Calculated properties

HSE06 gives LiLu2NbO6 (lithium lutetium niobium oxide) (P21/c) a formation enthalpy of -3.1 eV atom⁻¹.
r2SCAN+rVV10 gives CsGdHgS3 (cesium gadolinium mercury sulfide) (Cmcm) a crystal density of 5.72 g/cm3, an energy relative to the most stable decomposition products of 0 meV/atom and an atomization energy per atom of 4.02 eV atom⁻¹.
r²SCAN predicts that intermetallic NaPdPtZn3 (C2221) has a crystal density of 7.81 g/cm3, an energy relative to the most stable decomposition products of 40 meV/atom, an atomization energy per atom of 2.97 eV atom⁻¹ and a density of states at the Fermi energy of 0.31 per eV per atom.
r²SCAN predicts that intermetallic YMn4Sn2 (P42/mnm) has a formation enthalpy of -0.3 eV atom⁻¹.
HSE06 predicts that CuSiO2F2 (Imma) has a computed direct gap E_g^dir of 4.61 eV.
r²SCAN gives VRh3 (P63/mmc) a formation enthalpy of -0.4 eV atom⁻¹.
r²SCAN gives NbPdP8 (niobium palladium phosphide) (P-1) a formation enthalpy of -0.1 eV atom⁻¹.
vdW-DF-cx predicts that MgCl2 (magnesium chloride) (Pbcn) has an average volume per atom of 21 Å³ per atom. Experimentally, MgCl2 (P-3m1) has a volume of 22.68 Å³/atom (diffraction).
r2SCANh predicts that Sr5Lu8O17 (strontium lutetium oxide) (C2/m) has a formation enthalpy of -3.6 eV atom⁻¹.
HSE06 predicts that Li2CdHfS4 (lithium cadmium hafnium sulfide) (Pmn21) has a formation enthalpy of -1.4 eV atom⁻¹.
r2SCAN+rVV10 predicts that Tl4SnSe3S (Cc) has a formation enthalpy of -0.5 eV atom⁻¹.
HSE06 gives LiYSe2 (lithium yttrium selenide) (P3m1) a formation enthalpy of -1.9 eV atom⁻¹.
HSE06 predicts that ordered Hf0.25Zr0.75IrSb (P-43m) has a computed energy band gap of 2.0 eV.
r²SCAN gives BaCu2Si2 (barium copper silicide) (P4/nmm) a crystal density of 5.48 g/cm3, an energy relative to the most stable decomposition products of 130 meV/atom, an atomization energy per atom of 4.06 eV atom⁻¹ and a density of states at the Fermi energy of 0.44 per eV per atom.
r2SCAN+U fit to orders predicts that LiMnSbO4 (P4/nmm) (transition: Néel) has a θ_CW (fit to energies of magnetic configurations) of -713 K, a magnon bandwidth from energy mapping of 35 meV and a spin-wave velocity (total-energy mapping) of 8.8 km s⁻¹.
r2SCAN+rVV10 gives KCu2I3 (Cmcm) a formation enthalpy of -0.7 eV atom⁻¹.
r2SCAN+rVV10 gives Pt2Au2S3 (I41/amd) a crystal density of 10.03 g/cm3, an energy relative to the most stable decomposition products of 39 meV/atom and an atomization energy per atom of 4.46 eV atom⁻¹.
HSE06 predicts that KSr2I4Br (I4/mcm) has a computed direct gap E_g^dir of 4.60 eV.
r2SCAN+rVV10 gives K2PdClF3 (Amm2) a net magnetization of 0.0 Bohr magnetons per atom.
diffusion Monte Carlo on cohesion (with LDA's fixed nodes, against r2SCAN) gives BaAl2S4 (Cccm) a cohesive energy correction ΔE_coh from diffusion quantum Monte Carlo of 0.01 eV atom⁻¹.
HSE06 predicts that MoO3-II (P21/m) has a computed direct gap E_g^dir of 4.23 eV. In the lab, MoO3 (orthorhombic alpha-MoO3, Pnma) shows a smallest direct gap of 3.2 eV (nanostructure, diffuse reflectance spectroscopy).
HSE06 gives CoSiTe (P21/c) a computed energy band gap of 0.9 eV.
PBE predicts that Eu(OH)Cl (P63mc) has a formation enthalpy of -2.1 eV atom⁻¹.
r²SCAN predicts that SrIr3Ge2 (P6/mmm) has an average volume per atom of 18 Å³ per atom.
r2SCANh gives NaTlO2 (sodium thallium oxide) (R-3m) a computed direct gap E_g^dir of 1.85 eV, a computed band gap in the presence of spin-orbit coupling of 1.70 eV, a crystal density of 8.11 g/cm3 and an energy relative to the most stable decomposition products of -150 meV/atom.
HSE06 gives cubic perovskite KMgBr3 a computed energy band gap of 3.9 eV.
r²SCAN predicts that Na2SnCl4 (sodium tin chloride) (Imma) has a shear modulus G of 5 GPa and a modulus of elasticity of 14 GPa.
r²SCAN predicts that intermetallic CoZn2Al2 (I4/mmm) has an average volume per atom of 13 Å³ per atom.
r²SCAN predicts that (H3O)Na3(SO4)2·H2O (P1) has a formation enthalpy of -1.5 eV atom⁻¹.
r2SCAN+D4 predicts that (SOCl2)(PO2Cl3) (Cm) has a crystal density of 1.72 g/cm3 and an energy relative to the most stable decomposition products of 175 meV/atom.
HSE06 gives CoMnO2 (cobalt manganese oxide) (P21/c) an average volume per atom of 13 Å³ per atom.
r²SCAN predicts that Gd3ZrSbAs3 (Pm-3m) has a formation enthalpy of -1.4 eV atom⁻¹.